{"compound": "tetragonal AgBi", "space_group": "P4/mmm, No. 123", "method": "DFT (PBEsol)", "DOS near E_F (about ±0.2 eV) [states/eV per atom]": 0.385, "Fermi velocity averaged over the Fermi surface [10⁵ m/s]": 11.62, "isotropically averaged Drude plasma energy [eV]": 7.910, "bare in-plane plasma frequency ω_p,ab [eV]": 8.278, "unscreened plasma frequency along c [eV]": 7.118, "orientationally averaged ρλ figure of merit [10⁻¹⁶ Ω m²]": 9.779}
{"compound": "FeNi3GaAl3", "space_group": "P4mm", "method": "SCAN", "DOS near E_F (about ±0.2 eV) [states/eV per atom]": 0.538}
{"compound": "trigonal InGaAl2N4", "space_group": "P3m1, No. 156", "method": "DFT-LDA", "c33 [GPa]": 379.6, "c44 [GPa]": 77.02}
{"compound": "diamond-structure Pb", "space_group": "Fd-3m", "method": "SevenNet-0 (machine-learned potential)", "volume [Å3/atom]": 44.5, "experimental value": "Pb (Fm-3m): volume = 30.33 Å³/atom (diffraction)"}
{"compound": "rhombohedral ZnAlPS", "space_group": "R3m, No. 160", "method": "DFT-LDA", "electron effective mass [mₑ]": 0.36}
{"compound": "monoclinic SrLaPd4As4", "space_group": "C2/m, No. 12", "method": "DFT (PBEsol)", "DOS near E_F (about ±0.2 eV) [states/eV per atom]": 0.380}
{"compound": "monoclinic Co5Ge2Si3", "space_group": "C2/m, No. 12", "system": "+0.75% isotropic strain within the (001) plane", "method": "DFT (PBEsol)", "a-axis lattice constant [Å]": 12.83, "cell length b [Å]": 3.887, "lattice parameter c [Å]": 4.777, "calculated density [g/cc]": 7.812, "average nearest-neighbor distance ⟨d_NN⟩ [Å]": 2.343, "shortest Ge–X distance (X in the first shell) [Å]": 2.322}
{"compound": "orthorhombic tin dioxide", "space_group": "Fddd, No. 70", "method": "DFT (PBEsol)", "remark": "without LO-TO splitting", "highest phonon wavenumber at q = 0 (without LO–TO splitting) [cm-1]": 937, "experimental value": "SnO2 (P42/mnm): highest zone-centre phonon = 781 cm⁻¹ (Raman)"}
{"compound": "tetragonal HfCoGa5", "space_group": "P4/mmm, No. 123", "system": "+1% isotropic strain within the (001) plane", "method": "optB86b-vdW", "DOS near E_F (about ±0.2 eV) [states/eV per atom]": 0.375, "elastic strain energy [meV atom⁻¹]": 1.677, "half-trace of the in-plane stress tensor (compression negative) [GPa]": 1.953}
{"compound": "rhombohedral CuBiSe2", "space_group": "R3m, No. 160", "method": "DFT (PBEsol)", "volume [Å3/atom]": 26.0}
{"compound": "trigonal Nb2SeTe3", "space_group": "P3m1, No. 156", "method": "PBE+rVV10L", "formation energy [eV atom⁻¹]": -0.53}
{"compound": "tetragonal MnCoNiAl", "space_group": "P4mm, No. 99", "method": "r2SCAN meta-GGA", "net spin moment [μB/atom]": 1.24, "experimental value": "MnCoNiAl (alloy, Pm-3m): saturation moment per atom = 1.175 μB (5 K, magnetisation isotherm to 50 kOe)"}
{"compound": "rhombohedral TiVC2", "space_group": "R-3m, No. 166", "system": "-3% isotropic strain within the (11-20) plane", "method": "GFN1-xTB (tight binding)", "elastic strain energy [meV atom⁻¹]": 22.56, "half-trace of the in-plane stress tensor (compression negative) [GPa]": -13.62}
{"compound": "double perovskite Ba2LaIrO6", "space_group": "R-3, No. 148", "method": "PW91", "net spin moment [μB/atom]": 0.20}
{"compound": "hexagonal tungsten disulfide", "space_group": "P6_3/mmc, No. 194", "system": "+1.2% isotropic strain within the (0001) plane", "method": "PBE+D3(BJ)", "elastic strain energy [meV atom⁻¹]": 4.457, "half-trace of the in-plane stress tensor (compression negative) [GPa]": 3.480}
{"compound": "tetragonal GaAl2As3", "space_group": "I-4m2, No. 119", "system": "-2% isotropic strain within the (001) plane", "method": "MACE-MPA-0 (machine-learned potential)", "volume [Å3/atom]": 23.1}